Calculated properties

ZrIr4Zn (F-43m, #216), at 1.5 GPa | LDA | density of states within about 0.2 eV of the Fermi energy: 0.788 states/eV per atom
YRu3GaBi (P-6m2, #187) | SevenNet-l3i5 (machine-learned potential) | B0: 138 GPa
zinc-blende GaN (F-43m, #216), at 1.5 GPa | GFN1-xTB (tight binding) | mean atomic volume: 12.7 Å³/atom; vs lab value: GaN (P63mc) at ambient pressure: volume = 11.52 Å³/atom (diffraction)
In3GaTe4 (I422), +1% biaxial strain in the (001) plane | r2SCAN | mean atomic volume: 32.7 Å³/atom
NbW (Pm-3m, #221) | PET-OMat-S (machine-learned potential) | Voigt–Reuss–Hill shear modulus: 56.06 GPa | isotropic Young's modulus in the Voigt–Reuss–Hill (VRH) scheme: 155.4 GPa | c11: 334.1 GPa | c12: 172.7 GPa | c44: 43.76 GPa | polycrystalline Poisson's ratio ν (Hill average): 0.386
In2CTe (R3m, #160), ε_biax = +2% in the (0001) plane | PBEsol | density of states within about 0.2 eV of the Fermi energy: 0.017 states/eV per atom | E(ε) − E(0): 7.661 meV atom⁻¹ | mean in-plane normal stress in the tension-positive convention: 2.478 GPa
Cu2GaAlO4 (P-3m1, #164), ε_biax = +1% in the (0001) plane | PBEsol | calculated lowest direct band-gap energy E_dir: 1.928 eV
MgPbGe2N4 (Cm, #8), at 10 GPa | rSCAN | calculated lowest direct band-gap energy E_dir: 1.659 eV
Cd3ZnSe2Te2 (Cm, #8) | r2SCAN | direction-averaged hole mass mh (harmonic mean): 0.223 m_0
InAlPAs (R3m, #160) | revPBE | mean atomic volume: 25.4 Å³/atom
AlGa2N3 (Cmc21), +2.4% uniaxial strain along [010] | PBEsol (remark: without LO-TO splitting) | highest optical phonon frequency at Γ: 692 cm⁻¹
BaPbHf2O6 (Amm2, #38) | LDA | density: 9.505 g/cm³ | mean distance to the closest neighbouring atom: 2.143 Å | a: 8.206 Å | b-axis length: 5.798 Å | unit-cell parameter c: 5.856 Å | mean bond length between the Pb site and its 12 nearest neighbours: 2.921 Å
Li2Zn4PtNi (R-3m, #166) | PET-OMat-S (machine-learned potential) (remark: without LO-TO splitting) | highest optical phonon frequency at Γ: 386 cm⁻¹
Gd2Mn12As7 (P-6) | PBE+U | magnetic moment per atom: 0.65 μB per atom
Se (C2/m, #12) | PBE | mean atomic volume: 23.2 Å³/atom; vs lab value: Se (P21/c): volume = 28.47 Å³/atom (173 K, diffraction)
In2PAs (F-43m, #216) | PBEsol | formation energy from the elements: -0.21 eV per atom
tetragonal SnO, ε_biax = +1.6% in the (100) plane | LDA | lowest optical-branch frequency at the BZ center (negative for an imaginary mode): 111.8 cm⁻¹
Mn3NiN (P-4m2, #115) | optB86b-vdW | magnetic moment per atom: 0.00 μB per atom
Nb3ZrO8 (I-42m), +0.75% biaxial strain in the (110) plane | PBEsol (remark: doubtful: the cells may differ in a second way, such as a distortion that only some of them made, so their differences needn't come from the stated change) | density of states within about 0.4 eV of the Fermi energy: 0.685 states/eV per atom | E(ε) − E(0): -1.200 meV atom⁻¹ | mean in-plane normal stress in the tension-positive convention: -2.722 GPa
matlockite-type BaFCl, ε_biax = +1.6% in the (001) plane | PET-OMat-S (machine-learned potential) | mean atomic volume: 24.7 Å³/atom; vs lab value: unstrained BaFCl (P4/nmm): volume = 23.56 Å³/atom (diffraction)
PtNi (R-3m, #166) | LDA | mean atomic volume: 12.7 Å³/atom
Pb2GeSe3 (P3m1), P3m1 order with 17% unlike pairs | revPBE (remark: doubtful: it includes the strain energy of another functional's geometry) | total energy minus that of the P-3m1 configuration in which 33% of pairs are unlike: 2.560 meV atom⁻¹
RhCo4 (R-3m, #166), ε_[0001] = +1.5%, uniaxial | PBEsol | magnetic moment per atom: 1.44 μB per atom
Sr2BiTaO6 (Pmm2, #25) | PBEsol | mean atomic volume: 16.7 Å³/atom
TiCu (P-6m2, #187) | EAM (force field) (remark: doubtful: it relaxed to a cell whose proportions differ from the given one's by over 8%) | mean atomic volume: 15.1 Å³/atom; vs lab value: TiCu (P4/mmm): volume = 14.08 Å³/atom (diffraction)
h-BN (P63/mmc) | optB88-vdW | mean atomic volume: 9.0 Å³/atom; vs lab value: volume = 9.04 Å³/atom (diffraction)
NbMoRuCo (Pmmm, #47) | PET-OMat-S (machine-learned potential) | lowest optical-branch frequency at the BZ center (negative for an imaginary mode): 72.17 cm⁻¹
HfSi3O8 (C2/m, #12) | WC | calculated lowest direct band-gap energy E_dir: 3.335 eV
defect stannite ZnGa2Se4 (I-42m, #121) | PBE | density: 4.965 g/cm³ | mean distance to the closest neighbouring atom: 2.467 Å | a: 5.528 Å | unit-cell parameter c: 11.39 Å | mean bond length between the Ga site and its 4 nearest neighbours: 2.463 Å; vs lab value: ZnGa2Se4 (tetragonal): density = 5.215 g/cm³ (calculated from X-ray cell)
Er2V9Co3 (Cmcm) | PBE | formation energy from the elements: 0.01 eV per atom
wurtzite AlAs (P63mc) | RPBE+D3 | calculated lowest direct band-gap energy E_dir: 1.830 eV; vs lab value: AlAs (phase not stated): smallest direct gap = 3.13 eV (4 K)
MoAl12 (Im-3, #204) | AM05 | density of states within about 0.4 eV of the Fermi energy: 0.318 states/eV per atom